Simulation summary

* α-Ti (P6$_{3}$/mmc, No. 194): HSEsol bulk modulus 133 GPa; vs experiment: bulk modulus = 110 GPa (commercial purity)
* RbCaF3 (Pm-3m): optB88-vdW bulk modulus 54 GPa; vs experiment: bulk modulus = 50.33 GPa (perovskite, 298 K, adiabatic, ultrasonic pulse)
* Th3P4-type Hf$_{3}$N$_{4}$: BEEF-vdW bulk modulus 206 GPa; vs experiment: bulk modulus = 227 GPa (cubic (c-Hf3N4))
* MnHoO$_{3}$ (P6$_{3}$cm, No. 185): r2SCANh bulk modulus 179 GPa
* α-CaF$_{2}$: rVV10 bulk modulus 87 GPa; vs experiment: bulk modulus = 84.1 GPa (single crystal, 298 K, from single-crystal elastic constants)
* B1 AgBr: BLYP bulk modulus 31 GPa; vs experiment: bulk modulus = 40.6 GPa (rock salt, 298 K, adiabatic, ultrasonic pulse)
* zinc-blende InP (F-43m, No. 216): BEEF-vdW bulk modulus 58 GPa; vs experiment: bulk modulus = 71 GPa (from measured elastic constants)
* AlTi$_{3}$C$_{2}$ (P6$_{3}$/mmc, No. 194): vdW-DF2 bulk modulus 141 GPa; vs experiment: bulk modulus = 165 GPa (sound velocities)
* FeNbSb (F-43m, No. 216): r2SCAN+D3 bulk modulus 185 GPa
* rock-salt TiC: BEEF-vdW bulk modulus 250 GPa; vs experiment: bulk modulus = 240 GPa
* C-type Sc$_{2}$O$_{3}$: revTPSS bulk modulus 174 GPa; vs experiment: bulk modulus = 154 GPa
* portlandite CaO$_{2}$H$_{2}$: LAK bulk modulus 44 GPa; vs experiment: bulk modulus = 32.2 GPa (single crystal, Brillouin scattering)
* CoS2 (Pa-3): PBE0, Reuss's bound, as under hydrostatic pressure bulk modulus 75 GPa; vs experiment: bulk modulus = 94 GPa (X-ray diffraction in a diamond anvil cell)
* szomolnokite (FeSO$_{4}$·H$_{2}$O): PBE+U bulk modulus 45 GPa; vs experiment: bulk modulus = 45.2 GPa (high-pressure XRD)
* Cu$_{2}$Y (Imma, No. 74): r2SCAN+D4 bulk modulus 91 GPa
* fluorite-type SrCl2 (Fm-3m): PBE bulk modulus 34 GPa; vs experiment: bulk modulus = 36.2 GPa
* galenobismutite (Bi$_{2}$PbS$_{4}$): OFR2, Reuss's bound, as under hydrostatic pressure bulk modulus 42 GPa; vs experiment: bulk modulus = 43.9 GPa (galenobismutite, single crystal, single-crystal X-ray diffraction)
* theta-CuAl2 (I4/mcm): PET-OMAD, Reuss's bound at 300 K, on a structure that the potential relaxed and DFT didn't bulk modulus 91 GPa; vs experiment: bulk modulus = 117 GPa (powder, equation of state fit)
* filled skutterudite Ru$_{4}$LaP$_{12}$: optB88-vdW bulk modulus 157 GPa; vs experiment: bulk modulus = 170 GPa (synchrotron powder XRD in diamond anvil cell to 10 GPa)
* cubic TaC: revPBE+D3 bulk modulus 346 GPa; vs experiment: bulk modulus = 330 GPa
* LaB$_{6}$ (Pm-3m, No. 221): PBE+D3 bulk modulus 181 GPa; vs experiment: bulk modulus = 164 GPa (CaB6 type)
* Lu$_{2}$O$_{3}$ (Ia-3, No. 206): PBE bulk modulus 148 GPa; vs experiment: bulk modulus = 144 GPa (powder, equation of state)
* FeOCl (Pmmn, No. 59): r2SCAN, Reuss's bound, as under hydrostatic pressure bulk modulus 17 GPa; vs experiment: bulk modulus = 45 GPa (FeOCl type, 6 K, XRD equation of state)
* Cr$_{2}$Ca$_{3}$Si$_{3}$O$_{12}$ garnet: revPBE+D3 bulk modulus 149 GPa; vs experiment: bulk modulus = 162 GPa (uvarovite, garnet, single crystal, 298 K, adiabatic)